Simulation summary

DFT (r2SCAN) run on Na4Fe2O5 (C2/m) finished: maximum magnetic moment on an individual atom = 3.49 μ_B, magnetization = 0.00 T, energy of the lowest non-ferromagnetic order relative to the ferromagnetic state = -233 meV per magnetic atom
r²SCAN+U run on Ca7F20Mn3 (P21/c) (remark: the magnetic order is undecided) finished: maximum magnetic moment on an individual atom = 4.22 μ_B, magnetization = 0.00 T, energy of the lowest non-ferromagnetic order relative to the ferromagnetic state = -8 meV per magnetic atom
r²SCAN+rVV10 run on Ti3Te4 (R-3m) finished: maximum magnetic moment on an individual atom = 1.05 μ_B, magnetization = 0.00 T, absolute value of the spin polarization at EF = 0.0 %, energy of the lowest non-ferromagnetic order relative to the ferromagnetic state = -1 meV per magnetic atom
DFT (r2SCAN) run on Gd2MgSn2 (P4/mbm) finished: maximum magnetic moment on an individual atom = 7.21 μ_B, magnetization = 0.00 T, absolute value of the spin polarization at EF = 0.0 %, energy of the lowest non-ferromagnetic order relative to the ferromagnetic state = -32 meV per magnetic atom
r²SCAN+rVV10 run on chromium diiodide (C2/m) finished: maximum magnetic moment on an individual atom = 3.66 μ_B, magnetization = 0.00 T, energy of the lowest non-ferromagnetic order relative to the ferromagnetic state = -16 meV per magnetic atom [measured: CrI2 (Cmc21): ordered moment 2.95 μB (for Cr, 8 K, time-of-flight neutron powder diffraction)]
DFT (r2SCAN) run on alpha-strontium manganite (P63/mmc) finished: maximum magnetic moment on an individual atom = 2.38 μ_B, magnetization = 0.00 T, energy of the lowest non-ferromagnetic order relative to the ferromagnetic state = -105 meV per magnetic atom [measured: SrMnO3 (cubic perovskite, Pm-3m): ordered moment 2.6 μB (for Mn)]
DFT (r2SCAN) run on CsFeO2 (P212121) finished: maximum magnetic moment on an individual atom = 3.48 μ_B, magnetization = 0.00 T, energy of the lowest non-ferromagnetic order relative to the ferromagnetic state = -495 meV per magnetic atom [measured: CsFeO2 (Pbca): ordered moment 3.9 μB (for Fe, neutron powder diffraction)]
DFT (r2SCAN) run on AuMnZn2 (Fm-3m) finished: maximum magnetic moment on an individual atom = 4.02 μ_B, magnetization = 0.80 T, absolute value of the spin polarization at EF = 16 %, energy of the lowest non-ferromagnetic order relative to the ferromagnetic state = 43 meV per magnetic atom
DFT (r2SCAN) run on Co3Mn8Ni3Pt2 (Pm-3m) finished: maximum magnetic moment on an individual atom = 3.62 μ_B, magnetization = 2.09 T, absolute value of the spin polarization at EF = 90 %, energy of the lowest non-ferromagnetic order relative to the ferromagnetic state = 122.8 meV per magnetic atom
DFT (r2SCAN) run on B4ReU (Cmmm) finished: maximum magnetic moment on an individual atom = 1.32 μ_B, magnetization = 0.00 T, absolute value of the spin polarization at EF = 0.0 %, energy of the lowest non-ferromagnetic order relative to the ferromagnetic state = -18 meV per magnetic atom
DFT (r2SCAN) run on Li5Mn3Sb4 (P-43m) finished: maximum magnetic moment on an individual atom = 4.38 μ_B, magnetization = 0.60 T, absolute value of the spin polarization at EF = 100 %, energy of the lowest non-ferromagnetic order relative to the ferromagnetic state = 17.3 meV per magnetic atom
r²SCAN+rVV10 run on MoBrF2 (Immm) finished: maximum magnetic moment on an individual atom = 1.68 μ_B, magnetization = 0.43 T